First-principles data

| Crystal | Space group | System | Method | Result | experiment |
|---|---|---|---|---|---|
| tungsten disulfide (WS2) | P63/mmc, #194 | -1.2% [11-20] uniaxial strain | GFN1-xTB (tight binding) | average volume per atom 17 A^3/atom | unstrained WS2 (P63/mmc): volume = 17.68 Å³/atom (diffraction) |
| HfSnS3Se | P3m1 | - | optB88-vdW | direction-averaged hole mass mh (harmonic mean) 0.316 m0 | - |
| antiperovskite Sr3NBi | - | - | DFT-LDA | computed direct gap Eg,dir 0.204 eV | band gap = 0.89 eV (powder, diffuse reflectance) |
| strontium cerate (SrCeO3) | P3m1, #156 | -4.5% biaxial strain parallel to (0001), zero out-of-plane strain | PBE+U | strain energy per atom 67.25 meV atom⁻¹; mean biaxial stress (tension positive) -16.96 GPa | - |
| ordered VS1.5Se0.5 | - | free-standing 2D crystal, biaxially strained in plane by +1% | GGA-PBEsol | electronic density of states near the Fermi level (within about 0.2 eV) 0.530 states/eV per atom; spin polarization P close to the Fermi level -21.74 %; max. atomic spin moment ms 0.746 Bohr magnetons; strain energy per atom 1.903 meV atom⁻¹; mean in-plane 2D stress (positive = tensile) 1.217 N/m | - |
| Hf3Nb2N5 | R-3m | +0.5% uniaxial strain along [1-100] | PET-OMat-S (machine-learned potential) | strain energy per atom 0.272 meV atom⁻¹; uniaxial tensile stress (negative in compression) 1.409 GPa | - |
| K3Co2Nb3O12 | P-62m | - | PBE+U | computed band gap on the k-point mesh, which may exceed the true gap (0 if below 0.1 eV) 1.64 eV | - |
| Sn2Ni3Sb2 | C2/m, #12 | +2.25% shear deformation between [010] and [100] | SevenNet-0 (machine-learned potential) | strain energy per atom 0.505 meV atom⁻¹; σ_shear 0.385 GPa | - |
| W3TaTi2 | P3m1, #156 | +1.6% biaxial strain parallel to (0001), zero out-of-plane strain | rVV10 | electronic density of states near the Fermi level (within about 0.2 eV) 1.155 states/eV per atom; strain energy per atom 12.52 meV atom⁻¹; mean biaxial stress (tension positive) 7.177 GPa | - |
| Mo2SSeTe2 | P3m1, #156 | - | PBE+D3(BJ) | average volume per atom 21 A^3/atom | - |
| WHfSe2Te2 | P3m1, #156 | - | r2SCAN+rVV10 | average volume per atom 25 A^3/atom | - |
| NiTiSi | F-43m, #216 | -1.2% biaxial strain parallel to (110) | r2SCAN meta-GGA | computed direct gap Eg,dir 1.475 eV | - |